[PBEsol0] RbZnCdBO3Cl2 [R3], at 0.5 GPa: calculated minimum direct energy gap = 6.024 eV
[r²SCAN] Cd7BeS6Se2 [P3m1], +2% biaxial strain in the (11-20) plane, other dimensions held: calculated minimum direct energy gap = 0.947 eV
[DSH] Sc2GaAlN4 [I-4], +1.5% uniaxial strain along [110]: calculated minimum direct energy gap = 4.863 eV
[HSE] KAuS2O8 [P-1]: calculated minimum direct energy gap = 3.645 eV, median optical transition energy E_med = 10.41 eV
[M06-SX] K2ZnCdAs2 [P-4m2]: calculated minimum direct energy gap = 0.817 eV
[DD-r2SCANH] KIrTe2 [R-3m]: calculated minimum direct energy gap = 1.678 eV
[CAM-B3LYP] C2H4N2Se2 [P21/c]: calculated minimum direct energy gap = 5.568 eV
[r2SCAN50] Fr8HfZrTe8 [Amm2]: calculated minimum direct energy gap = 5.082 eV
[HSE12s] Lu2Bi4O9 [C2/m]: calculated minimum direct energy gap = 1.955 eV
[r2SCAN+SOC] YSb2O4Cl [P4/mmm]: calculated minimum direct energy gap = 1.752 eV
[HSE] Sr4NbSb3O14 [Cm], +2% biaxial strain in the (001) plane: calculated minimum direct energy gap = 2.022 eV
[HSE] brookite TiO2 [Pbca], +1.5% uniaxial strain along [100]: calculated minimum direct energy gap = 3.763 eV [expt.: unstrained TiO2 (brookite, Pbca): band gap 3.2 eV (approximate)]
[mBEEF] WInO4 [P-3m1]: calculated minimum direct energy gap = 4.474 eV
[GGA-PBEsol] KHCl2 [R-3m], on the lattice of KHBr2: calculated minimum direct energy gap = 5.214 eV
[GGA-PBEsol] CsAlSe2 [C2/c]: calculated minimum direct energy gap = 2.803 eV
[HSEsol] Li2BaSiSTeSe2 [Cm]: calculated minimum direct energy gap = 2.414 eV
[r2SCAN+D3(BJ)] C12H12Te4 [C2/m], at 4.5 GPa: calculated minimum direct energy gap = 0.364 eV
[GGA-PBEsol] Sc2Al3InN6 [P1], on the lattice of Ga2Al3InN6: calculated minimum direct energy gap = 2.938 eV
[HSE] Mo2S2SeTe, atomically thin sheet, +1.6% biaxial strain in its plane: calculated minimum direct energy gap = 1.747 eV, strain energy per atom = 7.094 meV per atom, avg. in-plane σ2D (tension > 0) = 2.337 N/m
[HSE] SnSi5N8 [F-43m]: calculated minimum direct energy gap = 4.790 eV, hole effective mass mh* harmonically averaged over directions = 0.827 m_e, Voigt–Reuss–Hill shear modulus = 199.6 GPa, isotropic Young's modulus in the Voigt–Reuss–Hill (VRH) scheme = 489.5 GPa, stiffness matrix element C11 = 458.8 GPa, stiffness matrix element C12 = 217.8 GPa
[TASK] HgZn3S4 [P3m1], +2% biaxial strain in the (0001) plane, other dimensions held: calculated minimum direct energy gap = 2.022 eV
[BEEF-vdW] Cd2AlIn3O8 [R-3m]: calculated minimum direct energy gap = 1.411 eV
[HSEsol] SeOCl2 [P21/m]: calculated minimum direct energy gap = 4.372 eV, median optical transition energy E_med = 8.244 eV
[mBEEF] AlGa3P4 [P3m1]: calculated minimum direct energy gap = 1.971 eV
[PBE0] B3N2P [Fmm2], at 3 GPa: calculated minimum direct energy gap = 1.961 eV, median optical transition energy E_med = 7.046 eV
[HSE] CsRbLa2O4 [P-6m2], -2% uniaxial strain along [1-100]: calculated minimum direct energy gap = 4.423 eV, median optical transition energy E_med = 10.56 eV, strain energy per atom = 3.720 meV per atom, stress along the uniaxial loading direction (positive for tension) = -2.721 GPa
[GGA-PBEsol] MgAs2O6 [P-421m] (remark: doubtful: the gap is so narrow that the bands may be crossed or inverted): calculated minimum direct energy gap = 0.140 eV
[HSE] Ca3SiO [Pnma], -0.5% biaxial strain in the (010) plane: calculated minimum direct energy gap = 0.613 eV, strain energy per atom = 0.541 meV per atom, mean in-plane stress (negative in compression) = -0.758 GPa [expt.: unstrained Ca3SiO (Pnma): band gap 0.87 eV (powder, diffuse reflectance)]
[M08-HX] Hg3Zn5S6Se2 [P3m1]: calculated minimum direct energy gap = 3.126 eV
[r²SCAN] Ge2Bi2Te5 [Cm], +1.6% biaxial strain in the (100) plane: calculated minimum direct energy gap = 0.385 eV
[r²SCAN] CdPb4S5 [I4/mmm], -2% uniaxial strain along [100]: calculated minimum direct energy gap = 1.057 eV
[HSE12] RbSrSb [P63/mmc]: calculated minimum direct energy gap = 1.343 eV, hole effective mass mh* harmonically averaged over directions = 0.182 m_e